Calculated properties

* OsCoF6 in P-1: r2SCAN+U density 5.94 g/cm³, energy above competing phases 47 meV/atom
* LaRbO2 in R-3m: HSE theoretical band gap 4.8 eV
* MnSnS2 in Pmmn: r²SCAN theoretical band gap 0.5 eV
* TbRbS2 in I4/mcm: r2SCAN+rVV10 density 4.44 g/cm³, energy above competing phases 284 meV/atom
* TcAg2I6 in R-3: r2SCAN+rVV10 formation energy -0.2 eV per atom
* SnAg2BaS4 in I222: r2SCAN+rVV10 density 5.03 g/cm³, energy above competing phases -30 meV/atom, cohesive energy 3.97 eV/atom; vs measured: density = 4.99 g/cm³ (orthorhombic, single crystal, X-ray density)
* lithium chromium titanate (LiCrTiO4) in Imma, element: Li: r2SCAN+U mean binding energy of Li in the voids 1.33 eV per atom, mean voltage on filling with Li 1.33 V, swelling on filling with Li 1.2 %, Li atoms taken up per formula unit 1, energy above rivals once filled with Li 42 meV per atom
* ScGd3S6 in Pmn2_1: GGA-PBE largest atomic moment 6.91 μB, magnetisation 0.38 T, lead of parallel spins over the best other order -3 meV per magnetic atom
* NaB3CN2 in Pm, nonmagnetic calculation: r²SCAN theoretical least direct gap 2.18 eV
* layered lithium cobaltate, nonmagnetic calculation: r2SCAN+U formation energy -1.7 eV per atom; vs measured: LiCoO2 (R-3m): formation enthalpy = -679.6 kJ/mol (powder, 300 K)
* calcium cyanamide (CaCN2) in R-3m: GGA-PBE density 2.24 g/cm³, energy above competing phases -405 meV/atom, cohesive energy 5.96 eV/atom; vs measured: density = 2.29 g/cm³ (given as specific gravity)
* NiCuNa4S4 in P-1: r²SCAN density 2.86 g/cm³, energy above competing phases 38 meV/atom, cohesive energy 3.37 eV/atom
* SnBa2Br3Cl3 in P2_12_12_1: HSEsol theoretical least direct gap 4.44 eV, density 4.61 g/cm³, energy above competing phases 19 meV/atom
* Al2Co2Si in P-3m1: r²SCAN volume 13 Å³ per atom
* H6OLi2F6 in P2_1/c: r2SCAN+rVV10 formation energy -2.0 eV per atom
* CsAgF5 in P4/mmm: HSE theoretical band gap 1.3 eV
* TiCuCl6 in P-1: r2SCAN+U+rVV10 magnetic moment 0.0 μB per atom
* ditantalum hydride (Ta2H) in C2/m: r²SCAN magnetic moment 0.0 μB per atom
* MnLi3Cl6 in C2/m: r2SCAN+U (remark: the magnetic order is undecided) magnetic moment 0.0 μB per atom
* ZnCdK4S4 in I222: DD-RSH-CAM with spin-orbit coupling theoretical excess of the least direct gap over the band gap by DD-RSH-CAM 0.00 eV
* Sb2Te2Se in P2_1/m: HSE theoretical band gap 0.7 eV; vs measured: Sb2Te2Se (alloy, R-3m): band gap = 0.42 eV (98 K, FTIR)
* CuRb2Br2Cl2 in Cmce: constrained RPA (on PBEsol's bands without spin) repulsion U in the frontier d bands by constrained RPA 1.9 eV, ratio U/W of the frontier d bands by constrained RPA 3.70, ratio of the cost of moving an electron between two ions to its orbitals' spread by hopping 4.64
* Mn16Nb6Si7 in Fm-3m: r²SCAN magnetic moment 0.2 μB per atom
* In6AgGd in Fm-3m: r²SCAN largest atomic moment 7.19 μB, magnetisation 0.00 T, size of the spin polarisation at Fermi level 0.0 %, lead of parallel spins over the best other order -18 meV per magnetic atom
* AgAsS2 in Cc: HSE theoretical least direct gap 1.57 eV; vs measured: AgAsS2 (phase not stated): smallest direct gap = 2.14 eV (293 K, photoconductivity spectral maximum)
* CuCsF6 in R-3: HSE theoretical least direct gap 2.96 eV, density 3.58 g/cm³
* MgZn2BeTe4 in I-4: HSE theoretical least direct gap 2.84 eV
* FeMgF6 in P4_2nm, metal: Li, role: cathode, start: crystal: r2SCAN+U (remark: the crystal is unstable) mean voltage with Li down to 1.5 V 3.81 V
* Co3O5Cl in P31m, double counting: following, kelvin: 600: PBEsol+DMFT at 600 K, paramagnetic paramagnet's gap by DMFT 0.0 eV, mass enhancement by DMFT 1.7, electronic heat capacity coefficient γ by DMFT, per formula unit 26.9 mJ/(mol K²), paramagnet's largest lasting local moment along one axis by DMFT 0.5 μB, largest instantaneous local moment along one axis by DMFT 1.44 μB
* CsMn4AsTe3 in Cmcm: r2SCAN+rVV10 magnetic moment 0.0 μB per atom
* UNSe in P4/nmm: GGA-PBE formation energy -1.4 eV per atom
* arsenopyrite-type FeAsTe, nonmagnetic calculation: r²SCAN shear modulus 99 GPa, Young's modulus 232 GPa